Calculated properties

## KTe (Pbam), -0.8% biaxial strain in the (001) plane
DFT-LDA results
mean atomic volume: 31.7 Å3/atom
experiment: unstrained KTe (P63/mmc): volume = 42.70 Å³/atom (diffraction)

## orthorhombic PtK₂S₂ (Immm, orthorhombic), ε_biax = +2% in the (010) plane
HSE06 hybrid DFT results
computed Eg^dir: 3.017 eV

## triclinic LuO₂ (P-1, triclinic)
HSEsol results
density of states N(E) averaged over approximately EF ± 0.2 eV: 0.160 states/eV per atom

## tetragonal Li₄IClBr₂ (I-4, tetragonal)
SevenNet-l3i5 (machine-learned potential) results
mean atomic volume: 26.3 Å3/atom

## tetragonal In₂P₃N₅ (I-4m2, tetragonal), pressurized to 2 GPa
PET-OMat-S (machine-learned potential) results
remark: without LO-TO splitting
highest phonon wavenumber at q = 0 (without LO–TO splitting): 470 1/cm

## cubic RhZrP (F-43m, cubic)
DFT (PBEsol) results
highest Γ-point phonon frequency of the simulation cell: 309.7 1/cm

## hexagonal WTiCAs (P-6m2, hexagonal)
rVV10 results
formation energy per atom: -0.39 eV/atom

## triclinic GaHg₂CuTeS₃ (P1, triclinic)
PET-OMat-S (machine-learned potential) results
formation energy per atom: -0.30 eV/atom

## cubic Al₂Ir₆B (Fm-3m, cubic)
PET-MAD-S 1.6 (machine-learned potential) results
bulk modulus B0: 271 GPa

## tetragonal GaRh₂BaAs (I4mm, tetragonal), ε_biax = -0.5% in the (100) plane
r2SCAN meta-GGA results
computed band-gap energy: 0.00 eV

## trigonal CdSn₂S₂Se (P3m1, trigonal)
DFT (PBEsol) results
lowest optical phonon frequency at Γ (imaginary shown as negative): 55.59 1/cm

## monoclinic BeMgGe₂As₂P₂ (C2, monoclinic)
DFT (PBEsol) results
average electron effective mass: 0.20 mₑ

## cubic Al₂CuNi (Fm-3m, cubic)
r2SCAN meta-GGA results
density of states N(E) averaged over approximately EF ± 0.2 eV: 0.220 states/eV per atom
⟨vF⟩: 10.56 10⁵ m/s
isotropically averaged Drude plasma energy: 7.261 eV
product of resistivity and electron mean free path, averaged over directions: 9.840 10⁻¹⁶ Ω m²

## rhombohedral Bi₂CuRuO₆ (R3, rhombohedral), pressurized to 2 GPa
HISS results
remark: not the ground state; doubtful
computed band-gap energy: 1.59 eV

## monoclinic Sn₂Sb₂Te₄Se (Cm, monoclinic)
DFT (PBEsol) results
formation energy per atom: -0.17 eV/atom

## rhombohedral HgCa₂O₃ (R-3m, rhombohedral)
DFT (PBEsol) results
mean atomic volume: 15.6 Å3/atom

## trigonal Zn₂BeMgTe₄ (P3m1, trigonal)
HSE06 hybrid DFT results
computed band-gap energy: 2.61 eV

## orthorhombic palladium monotelluride (Cmcm, orthorhombic)
PET-OMAD-S (machine-learned potential) results
mean atomic volume: 22.1 Å3/atom
experiment: PdTe (P63/mmc): volume = 21.17 Å³/atom (diffraction)

## CaSe2 (C2/m)
DFT (PBEsol) results
remark: doubtful: the gap is so narrow that the bands may be crossed or inverted
computed band-gap energy: 0.05 eV

## Cu2HgSiSTe3 (Cm)
DFT (PBEsol) results
computed band-gap energy: 0.00 eV

## rhombohedral BiYSc₆O₁₂ (R-3, rhombohedral)
MACE-MPA-0 (machine-learned potential) results
formation energy per atom: -3.28 eV/atom

## monoclinic AgSi (P2₁/m, monoclinic), lattice parameters set to MgSi values
r2SCAN meta-GGA results
avg. NN distance rNN: 2.427 angstrom
Ag-site bond length averaged over the 6 nearest neighbours: 2.895 angstrom

## tetragonal GaIrMn (I4mm, tetragonal)
PET-OMat-S (machine-learned potential) results
remark: not the ground state
lowest optical phonon frequency at Γ (imaginary shown as negative): 118.8 1/cm

## MnP-type palladium monosilicide (Pnma, orthorhombic)
HSE06 hybrid DFT results
density of states N(E) averaged over approximately EF ± 0.2 eV: 0.202 states/eV per atom

## 3C-carborundum (F-43m, cubic)
r2SCAN meta-GGA results
a: 4.355 angstrom
theoretical density: 3.224 g cm⁻³
avg. NN distance rNN: 1.886 angstrom
shortest C nearest-neighbour distance: 1.886 angstrom
distance from carbon to the furthest atom in its first coordination sphere: 1.886 angstrom
experiment: a = 4.36 Å (β, cubic, 300 K), density = 3.2 g/cm³ (cubic, 298 K)

## trigonal Sn₃HfSSe₇ (P3m1, trigonal)
DFT-LDA results
mean atomic volume: 23.9 Å3/atom

## rhombohedral NbTiC₂ (R3m, rhombohedral)
HSE06 hybrid DFT results
remark: without LO-TO splitting
highest phonon wavenumber at q = 0 (without LO–TO splitting): 737 1/cm

## rhombohedral nickel cyanamide (R-3m, rhombohedral)
PBEsol0 results
mean atomic volume: 9.7 Å3/atom
experiment: NiCN2 (P63/mmc): volume = 9.98 Å³/atom (293 K, diffraction)

## tetragonal BiCdCs (P4/nmm, tetragonal)
PET-MAD-S 1.6 (machine-learned potential) results
formation energy per atom: -0.46 eV/atom

## orthorhombic SnNi₄Gd (Cmmm, orthorhombic)
r2SCAN meta-GGA results
density of states N(E) averaged over approximately EF ± 0.2 eV: 0.731 states/eV per atom
spin polarisation near the Fermi level: 4.61 %
max. atomic spin moment ms: 7.035 μ_B

## triclinic CdKSbI₅Br (P1, triclinic)
r2SCAN meta-GGA results
computed band-gap energy: 2.65 eV

## Na2YInI6 (R3)
HSE06 hybrid DFT results
formation energy per atom: -1.38 eV/atom